Calculated properties

* cubic Ca3Pd12Ag [Im-3m]: DFT-r2SCAN volume 16.7 Å³/atom
* FeCrO3 [R32]: r2SCAN+U density 5.20 g/cm³, energy above competing phases 21 meV/atom; vs measured: FeCrO3 (R-3c): density 5 g/cm³
* BeCd7Si8As12P4 [P1]: B3LYP net magnetic moment 0.00 μB/atom
* triclinic Bi8W4Te2O29 [P1]: r2SCAN+U density 8.73 g/cm³
* monoclinic Pd5Pb3 [C2/c]: DFT-r2SCAN density 12.63 g/cm³, energy above competing phases 10 meV/atom, cohesive energy 3.91 eV/atom, states at Fermi level 0.54 per eV per atom
* barringerite (Fe2P): DFT-r2SCAN volume 10.9 Å³/atom; vs measured: volume 11.42 Å³/atom (85 K, diffraction)
* rhombohedral GeAs2O7 [R-3c]: r2SCAN+rVV10 bulk modulus 75 GPa
* pyrochlore Gd2Ge2O7(211) surface: DFT-r2SCAN surface energy 1.74 J/m2
* triclinic CuMg4O5 [P-1]: r2SCAN+U calculated least direct gap 2.04 eV
* tetragonal MnCo3Al2 [P4/mmm]: DFT-r2SCAN formation energy -0.39 eV/atom
* Sc4Zr9S24 [C2/m]: r2SCAN+rVV10 calculated band gap 1.19 eV
* monoclinic Ti11Mo10Al59 [P2/m]: DFT-r2SCAN bulk modulus 133 GPa
* monoclinic Ca2YGa3HfSi2O14 [C2]: HSE06, of the electrons alone, at long wavelengths birefringence 0.045, refractive index 1.777
* trigonal CdTe3 [P-3m1]: r2SCAN+rVV10 net magnetic moment 0.00 μB/atom
* cubic OsAl [Pm-3m]: DFT-r2SCAN volume 13.5 Å³/atom
* triclinic Hf4AsN4Te [P-1]: the study of doping limits (r2SCAN, against HSE06's band edges) p-type doping limit above the valence-band top 0.29 eV